tetragonal Al6Ca2O11 (P42/mnm) by r2SCAN => r2SCAN high-frequency relative permittivity 3.25
γ-BLiO2 by r2SCAN => r2SCAN high-frequency relative permittivity 2.81
delafossite AgGaO2 (R-3m) by r2SCAN => r2SCAN high-frequency relative permittivity 5.58
rhombohedral BaMg2O12S3 (R-3c) by r2SCAN => r2SCAN high-frequency relative permittivity 2.41
rhombohedral Br6Cs2LiSc (R-3m) by r2SCAN => r2SCAN high-frequency relative permittivity 3.33
cubic CsLiMoO4 by r2SCAN => r2SCAN high-frequency relative permittivity 2.46 [experimental value: electronic permittivity = 2.468 (cubic, point group -43m, single crystal, prism coupling with Sellmeier fit)]
CaIn2O4 (Fd-3m) by r2SCAN => r2SCAN high-frequency relative permittivity 3.72
trigonal As2Be2Ca (P-3m1) by r2SCAN => r2SCAN high-frequency relative permittivity 9.11
rhombohedral CsF6Sb (R-3) by r2SCAN => r2SCAN high-frequency relative permittivity 2.03
orthorhombic MoNa2O4 (Cmcm) by r2SCAN => r2SCAN high-frequency relative permittivity 2.66
orthorhombic BrCl2K (Pnma) by r2SCAN => r2SCAN high-frequency relative permittivity 3.34
trigonal CdCuI3 (P-31m) by r2SCAN => r2SCAN high-frequency relative permittivity 5.28